r2SCAN+rVV10 run on SrCaVO4 (I4mm) finished: net spin moment = 0.14 μ_B/atom
PBE+U run on Bi3Fe2NiO9 (C2/m) finished: net spin moment = 0.00 μ_B/atom
r²SCAN run on Li4Nb3V5O16 (Cm) finished: net spin moment = 0.08 μ_B/atom
PBE run on Co2Ni2CuPd (P3m1), uniaxial ε_[0001] = +2%, ε_⊥ = 0 finished: net spin moment = 0.84 μ_B/atom
PBEsol run on β-MnO2 (P42/mnm), (100) in-plane biaxial strain of -1.5%, no out-of-plane cell relaxation finished: net spin moment = 0.00 μ_B/atom
PBEsol run on CoPt (Pm-3m) finished: net spin moment = 1.18 μ_B/atom [observed: CoPt (CuAu type, P4/mmm): saturation moment per atom = 1 μB (0 K, ordered state)]
LAK run on NiPt (I41/amd), in the NiCu lattice finished: net spin moment = 0.63 μ_B/atom [observed: unstrained Ni0.5Pt0.5 (alloy, Fm-3m): saturation moment per atom = 0.22 μB (average moment per atom)]
PBE run on FePd3Pb2Sb2 (Cmc21) finished: net spin moment = 0.33 μ_B/atom
PBE run on Mn2FeNi (P2/m), ε_biax = -1.6% in the (001) plane (remark: doubtful) finished: net spin moment = 0.47 μ_B/atom
optB88-vdW run on Fe2GeC4 (Fd-3m) finished: net spin moment = 0.36 μ_B/atom
PBE run on NiPt3Pd2Au2 (Fmm2), ε_biax = +2.25% in the (010) plane finished: net spin moment = 0.22 μ_B/atom
r2SCAN+rVV10 run on CoAgCu2 (P4/mmm), at 5 GPa finished: net spin moment = 0.45 μ_B/atom